Compound, Symmetry, Case, experimental value, Method, Remark, Result
NbNiMo4, Cmmm, cell parameters taken from NbWMo4, -, SevenNet-0 (machine-learned potential), -, "arithmetic mean of the Voigt and Reuss shear moduli 42.97 GPa; aggregate Young's modulus Y (VRH) 117.6 GPa; polycrystalline Poisson's ratio ν (Hill average) 0.368; polycrystalline longitudinal elastic wave velocity vl 4.768 km/s; speed of sound (shear waves, polycrystal) 2.179 km/s; θD from the mean sound velocity 288.0 K"
ZrRuCoIn, F-43m, -, -, r2SCAN meta-GGA, -, density of electronic states g(E) within roughly 0.2 eV on either side of the Fermi level 0.154 states/eV per atom; mean magnitude of the group velocity on the Fermi surface 3.111 10⁵ m/s; arithmetic mean of the Voigt and Reuss shear moduli 92.62 GPa; aggregate Young's modulus Y (VRH) 237.2 GPa; polycrystalline Poisson's ratio ν (Hill average) 0.281; polycrystalline longitudinal elastic wave velocity vl 5.647 km/s
CrMn2I6, C2/m, -, -, B1WC, -, computed bandgap 1.63 eV
KCdFBrCl, Cm, -, -, HSE06 hybrid DFT, doubtful: it includes the strain energy of another functional's geometry, ΔE relative to the Pm ordered structure (57% unlike pairs) 0.765 meV per atom
Ta6NiAs2, P-62m, -, -, DFT (PBEsol), -, computed bandgap 0.00 eV
LaAlTiO5, C2/c, (001) in-plane biaxial strain of -1.5%, -, r2SCAN meta-GGA, -, "mh* (harmonic average over directions) 3.173 m₀; ΔE vs. the undeformed cell 5.176 meV per atom; average in-plane normal stress (+ tensile, − compressive) -4.211 GPa"
AgSi2AsP2, Cc, -, -, PET-OMat-S (machine-learned potential), -, formation energy -0.08 eV atom⁻¹
InMnGaCl6, P312, alternating spin-up and spin-down (10-10) planes, -, DFT (PBEsol), -, density 3.153 g/cc; mean distance to the closest neighbouring atom 2.476 Å
CdHgOTe, P-4, (001) in-plane biaxial strain of -1.5%, -, DFT (PBEsol), -, "ΔE vs. the undeformed cell 1.108 meV per atom; average in-plane normal stress (+ tensile, − compressive) -0.457 GPa"
Co2Ni3Pt3Al4, Pm, under an applied pressure of 15 GPa, -, DFT (PBEsol), -, volume 11.8 A^3/atom
KAgHgS2, C2/m, (010) in-plane biaxial strain of -3%, -, DFT (PBEsol), -, computed lowest direct bandgap 0.337 eV
ZrRhGa, P-62m, -, -, vdW-DF-cx, -, formation energy -0.85 eV atom⁻¹
Mg2SiSe4, Fd-3m, -, -, optPBE-vdW, doubtful: the gap is so narrow that the bands may be crossed or inverted, computed bandgap 0.02 eV
AlB2-type TaB2, P6/mmm, +3.6% shear strain between [0001] and [11-20], -, HSE12s, -, density of electronic states g(E) within roughly 0.2 eV on either side of the Fermi level 0.281 states/eV per atom; mean magnitude of the group velocity on the Fermi surface 10.09 10⁵ m/s
ordered BaMgSi0.5Ge0.5, Pmc21, -, -, B3LYP, doubtful: the result may have an error that comes from the set-up or the analysis, threshold energy for strong absorption (10 per micrometer) 1.277 eV
Nb4ZnC2As, P-6m2, (0001) in-plane biaxial strain of +0.75%, -, r2SCAN meta-GGA, -, length of lattice vector a 3.275 Å; lattice constant c 12.55 Å; density 7.633 g/cc; mean distance to the closest neighbouring atom 2.340 Å; min. Nb–1NN distance 2.186 Å; longest Nb–neighbour distance in the first coordination sphere 2.246 Å
AgGaP2Se6, P-31c, (0001) in-plane biaxial strain of +1%, unstrained AgGaP2Se6 (P-31c): volume 23.44 Å³/atom (diffraction), rev-vdW-DF2, -, volume 23.9 A^3/atom
Ag2InF5, Cmcm, -1% biaxial strain in the (010) plane, -, GW (G0W0@HSE06), -, computed lowest direct bandgap 4.640 eV
SrAg3, P63/mmc, -, -, DFT (PBEsol), -, "arithmetic mean of the Voigt and Reuss shear moduli 17.88 GPa; aggregate Young's modulus Y (VRH) 47.17 GPa; ΔE relative to R-3m -18.76 meV per atom; polycrystalline Poisson's ratio ν (Hill average) 0.319; polycrystalline longitudinal elastic wave velocity vl 3.051 km/s; speed of sound (shear waves, polycrystal) 1.572 km/s"
MgLa2MoO6, R-3, -, -, WC, -, density of electronic states g(E) within roughly 0.2 eV on either side of the Fermi level 0.450 states/eV per atom; spin polarization ratio near the Fermi energy 100 %; highest spin moment of any atom 1.407 Bohr magnetons
CoNi7B4, Amm2, "+2% uniaxial deformation along [001], cell otherwise fixed", -, r2SCAN meta-GGA, -, net spin moment 0.12 μB/atom
Cd3Sn3Se5Te, C2/m, on the lattice of Pb3Sn3Se5Te, -, HSEsol, -, computed bandgap 0.00 eV
V7Zn, I4/mmm, -, -, r2SCAN meta-GGA, -, volume 13.3 A^3/atom
GaBN2, P-4m2, -1% uniaxial deformation along [110], -, HSE06 hybrid DFT, -, computed bandgap 4.30 eV
MgAl2Se4, R-3m, -, -, rev-vdW-DF2, -, volume 24.2 A^3/atom
Zn4ScAlO7, P63/mmc, -, -, DFT-LDA, -, electron band mass 0.29 m₀
LuTe, P-6m2, -, -, HSE06 hybrid DFT, -, formation energy -1.29 eV atom⁻¹
SrHOF, P63mc, -, -, SevenNet-0 (machine-learned potential), -, formation energy -2.59 eV atom⁻¹
Cs2UO4, Cmmm, +1% uniaxial deformation along [100], -, HSE06 hybrid DFT, -, computed bandgap 3.92 eV
Rb2TaBr6, Fm-3m, -, -, SevenNet-l3i5 (machine-learned potential), -, bulk modulus K 10 GPa
ordered MnAu5Al0.5In0.5, I4/mmm, spin-restricted, -, DFT-LDA, -, density of electronic states g(E) within roughly 0.4 eV on either side of the Fermi level 1.341 states/eV per atom
Bi2SbGaTe6, R3m, -, -, DFT-LDA, -, computed bandgap 0.00 eV